Simulation summary

- antiperovskite Ca3AuN: r²SCAN average volume per atom 22 A^3/atom; vs measured: volume = 22.42 Å³/atom (diffraction)
- tetragonal SrZn$_{3}$Si (I4mm): HSE formation energy -0.3 eV atom⁻¹